DFT results

Task: estimate the DFT (r2SCAN) result for orthorhombic Al4TiGeO10 (Amm2) (lattice parameters set to Al4HfTiO10 values) (remark: without LO-TO splitting).
Answer: highest phonon wavenumber at q = 0 (without LO–TO splitting) 849 1/cm

Q: What does vdW-DF-cx give for tetragonal BaAu2Si2 (I4/mmm)?
A: The density of states within about 0.2 eV of the Fermi energy is 0.372 states/eV per atom.

Task: estimate the rVV10 result for monoclinic HfSn2S5Se (Cm) (remark: without LO-TO splitting).
Answer: highest phonon wavenumber at q = 0 (without LO–TO splitting) 309 1/cm

Task: estimate the DFT (r2SCAN) result for orthorhombic Cu2InGaSe2S2 (Fmm2) (-2.25% strain applied along the [010] axis).
Answer: lattice parameter a 7.823 angstrom, lattice constant b 7.729 angstrom, c-axis lattice parameter 11.23 angstrom, volumetric mass density 5.219 g/cm³, average nearest-neighbor distance ⟨d_NN⟩ 2.344 angstrom and minimum distance from Se to its nearest neighbors 2.407 angstrom

In the lab, Co2FeAl (Fm-3m) shows a saturation moment per atom of 1.317 μB.
Q: What does rMS-RPBEl give for Co2FeAl (Fm-3m)?
A: The net spin moment is 1.25 μ_B/atom.

Q: What does DFT (LDA) give for tetragonal Mg2CdZn2Se5 (I-4m2)?
A: The ΔH_f is -0.83 eV atom⁻¹.

Task: estimate the r2SCAN+D3(BJ)-ATM result for LuZnPO (R-3m).
Answer: total (electronic + ionic) dielectric constant 17.5

In the lab, unstrained TiZrO4 (alloy, Pbcn) shows a band gap of 3.65 eV (diffuse reflectance at room temperature).
Task: estimate the hybrid DFT (HSE06) result for TiZrO4 (Pmc21) (on the lattice of TiGeO4).
Answer: calculated direct band gap 4.954 eV

Task: estimate the rVV10 result for monoclinic Ca3Tl3Se2SCl3 (Cm).
Answer: directionally averaged hole effective mass (harmonic mean) 0.676 m0, VRH shear modulus G 12.35 GPa, Hill Young's modulus E_H 32.10 GPa, maximum zone-centre phonon frequency ω_max of the modelled cell 234.2 1/cm, enthalpy of mixing ΔH_mix from the R3m end members CaTlSeCl and CaTlSCl -0.090 meV per atom and Poisson's ratio from the Hill-averaged bulk and shear moduli 0.299

Q: What does r2SCAN+rVV10 give for 2H-tungsten diselenide (under +2.25% shear between [1-100] and [11-20])?
A: The elastic strain energy is 2.616 meV per atom and the shear component of the stress tensor is 1.800 GPa.

Task: estimate the SCAN result for cubic TiIrZnAl (F-43m).
Answer: calculated direct band gap 1.039 eV

When unstrained KNbO3 (Amm2) is measured, the electronic permittivity is 4.69 and the refractive index is 2.3.
Q: What does r2SCAN+D3(BJ) give for rhombohedral potassium niobate (R3m) ((11-20) biaxial strain, ε_∥ = +2%, ε_⊥ = 0)?
A: The lowest optical phonon frequency at Γ (imaginary shown as negative) is 168.4 1/cm, the mean clamped-ion dielectric constant is 4.666 and the zero-frequency electronic refractive index (directional average) is 2.160.

Q: What does DFT (PBEsol) give for rhombohedral In3GaS6 (R3)?
A: The ΔH_f is -0.58 eV atom⁻¹.

Q: What does DFT (PBEsol) give for hcp gold (P6_3/mmc)?
A: The lowest optical phonon frequency at Γ (imaginary shown as negative) is 40.60 1/cm.

Task: estimate the DFT (PBEsol) result for tetragonal Y2AsO2 (I4/mmm).
Answer: bulk modulus K 82 GPa

Task: estimate the DFT (PBEsol) result for Ba3P2 (P-3m1).
Answer: cell volume per atom 34.0 Å³/atom